DFT results

Compound	Symmetry	Case	Functional	Remark	Volume [Å³ per atom]	measured
wurtzite silicon carbide	-	under biaxial strain of +1.5% in the (0001) plane	Vashishta (force field)	-	10	unstrained SiC (P63mc): volume 10.34 Å³/atom (diffraction)
orthorhombic ordered TlCl₀.₅I₀.₅	Amm2	under biaxial strain of -2.4% in the (001) plane	rev-vdW-DF2	-	34	-
trigonal GeSb₂O₆	P3̄1m	-	DFT-LDA	-	13	-
tetragonal Nb-W-Al compound NbWAl₆	P4/mmm	at 8 gigapascals	PET-OMat-S (machine-learned potential)	-	15	-
tetragonal stannic oxide	P4₂/nmc	-	PET-OMat-S+D3(BJ) (machine-learned potential)	-	12	SnO2 (P42/mnm): volume 11.91 Å³/atom (diffraction)
monoclinic zirconium titanium tungsten nitride Zr₃Ti₃WN₇	Cm	-	DFT (PBE)	-	11	-
hexagonal Cu-Al compound CuAl	P6̄m2	-	DFT-LDA	-	13	CuAl (C2/m): volume 14.03 Å³/atom (diffraction)
MgZnO2	C2/m	-	DFT (PBEsol)	-	10	-
orthorhombic GaIn₂AsSb₂	Imm2	-	DFT (PBEsol)	-	30	-
rhombohedral Ni-Cu-Al compound NiCu₄Al₂	R3m	under biaxial strain of +1.5% in the (0001) plane	EAM (force field)	doubtful: it relaxed to a cell whose proportions differ from the given one's by over 8%	13	-
tetragonal yttrium silver oxide Y₂AgO₄	I4/mmm	at 16 gigapascals	PET-OMAD-S (machine-learned potential)	-	12	-
monoclinic NbW₃S₃Se₅	Pm	under biaxial strain of +2.4% in the (001) plane	GFN1-xTB (tight binding)	-	19	-